Calculated properties

Formula	Space group	System	Theory	V/N [Å³/atom]	experimental value
Au₂CuSn₃	P6₃/mmc	-2.25% isotropic strain within the (0001) plane	GGA-PBEsol	20.5	-
Au₂InSn	P4/mmm	-	GGA-PBE	22.0	-
Y₃Ag₂AuMg₃	Amm2	-	GGA-PBEsol	22.3	-
Sr3TiRu2O9	Cmmm	+1.5% uniaxial strain along [100]	GGA-PBE	12.4	-
SnPtTe₄	P-3m1	-	LDA	26.9	-
Al3PAs2	I-4m2	+1.2% uniaxial strain along [001]	GFN1-xTB (tight binding)	21.6	-
wurtzite InN	P6₃mc	-	r²SCAN	15.6	volume 15.39 Å³/atom (diffraction)
Cr₆C₅	C2/m	-	r²SCAN	9.2	-